{"formula": "Al3 Co3 Ni2 Ti2", "sg": "P4mm", "case": "at 8 gigapascals", "xc": "WC", "DOS near EF (about ±0.2 eV) [states/eV per atom]": 0.750, "maximum atom-resolved spin moment [μ_B]": 0.001}
{"formula": "Co1 Fe5 Ni1", "sg": "Cm", "case": "biaxially strained by -3% in the (100) plane", "xc": "DFT-PBEsol", "DOS near EF (about ±0.2 eV) [states/eV per atom]": 0.996, "spin polarization near the Fermi level [%]": -41.33, "maximum atom-resolved spin moment [μ_B]": 2.523, "total energy per atom referenced to zero strain [meV per atom]": 19.93, "average in-plane stress (σxx + σyy)/2 (tensile > 0) [GPa]": -9.174}
{"formula": "C1 Ni2", "sg": "P42/mnm", "case": "at the lattice parameters of Ni2N", "xc": "OFR2", "DOS near EF (about ±0.2 eV) [states/eV per atom]": 0.333}
{"formula": "Au4 In2 Sn1", "sg": "R-3m", "xc": "vdW-DF-cx", "DOS near EF (about ±0.2 eV) [states/eV per atom]": 0.305}
{"formula": "Pd1 Ta6 V2", "sg": "Immm", "xc": "HSE12s", "DOS near EF (about ±0.2 eV) [states/eV per atom]": 0.675}
{"formula": "Bi2 Rh1", "sg": "C2/m", "xc": "DFT-PBEsol", "DOS near EF (about ±0.2 eV) [states/eV per atom]": 0.552, "Voigt–Reuss–Hill shear modulus [GPa]": 17.33, "Young's modulus (Voigt–Reuss–Hill average) [GPa]": 47.13, "Poisson's ratio from the Hill-averaged bulk and shear moduli": 0.360, "polycrystalline longitudinal elastic wave velocity vl [km/s]": 2.592, "polycrystalline transverse sound velocity [km/s]": 1.212}
{"formula": "Al3 Cu1 Rh4", "sg": "Pmmm", "case": "at 4.5 gigapascals", "xc": "OFR2", "DOS near EF (about ±0.2 eV) [states/eV per atom]": 0.418}
{"formula": "Al1 Co2 Ti1", "sg": "P4/mmm", "case": "at the lattice parameters of TiRu2Al", "xc": "LAK", "remark": "doubtful", "DOS near EF (about ±0.2 eV) [states/eV per atom]": 0.456, "mean Fermi speed [10⁵ m/s]": 4.007, "spin polarization near the Fermi level [%]": 24.14, "maximum atom-resolved spin moment [μ_B]": 1.309, "experiment": "unstrained Al1 Co2 Ti1 (Fm-3m): ordered moment = 0.35 μB (for Co)"}
{"formula": "Br3 Pu1", "case": "2D sheet", "xc": "DFT-PBEsol", "remark": "doubtful", "DOS near EF (about ±0.2 eV) [states/eV per atom]": 2.159, "spin polarization near the Fermi level [%]": 100}
{"formula": "B4 Cu2 Mn1", "sg": "Immm", "xc": "r2SCAN+rVV10", "DOS near EF (about ±0.2 eV) [states/eV per atom]": 0.254, "spin polarization near the Fermi level [%]": 25.37, "maximum atom-resolved spin moment [μ_B]": 2.920}
{"formula": "Ta2Nb3Au", "sg": "Cmmm", "xc": "DFT-PBEsol", "DOS near EF (about ±0.2 eV) [states/eV per atom]": 0.948, "Voigt–Reuss–Hill shear modulus [GPa]": 67.10, "Young's modulus (Voigt–Reuss–Hill average) [GPa]": 181.1, "Poisson's ratio from the Hill-averaged bulk and shear moduli": 0.349, "polycrystalline longitudinal elastic wave velocity vl [km/s]": 4.661, "polycrystalline transverse sound velocity [km/s]": 2.243}
{"formula": "P4 Ta1 Ti3", "sg": "C2", "case": "at 12 gigapascals", "xc": "DFT-r2SCAN", "DOS near EF (about ±0.2 eV) [states/eV per atom]": 0.821}